1. PbFBr (space group C2/m): rev-vdW-DF2 atomic volume 27 Å^3/atom [expt.: PbFBr (P4/nmm): volume = 22.10 Å³/atom (diffraction)]
2. SbAlCl$_6$ (space group C2/m), (010) in-plane biaxial strain of +1%: CHGNet 0.3.0+D3(BJ) (machine-learned potential) atomic volume 28 Å^3/atom
3. Hg$_6$SSe$_2$Te$_3$ (space group Pmm2): PET-OMAD-S (machine-learned potential) atomic volume 31 Å^3/atom
4. VMnIrCo (space group Pmmm): PBEsol atomic volume 12 Å^3/atom
5. AuAl (space group P2$_1$/m), uniaxially strained by +0.5% along [001]: r2SCAN atomic volume 17 Å^3/atom
6. ordered In$_{0.2}$Ga$_{0.8}$Sb (space group Imm2): PBEsol atomic volume 30 Å^3/atom
7. BaPbHgO$_2$Cl$_2$ (space group Cm): HSE06 atomic volume 24 Å^3/atom
8. V$_8$CrW (space group C2/m): PBEsol atomic volume 13 Å^3/atom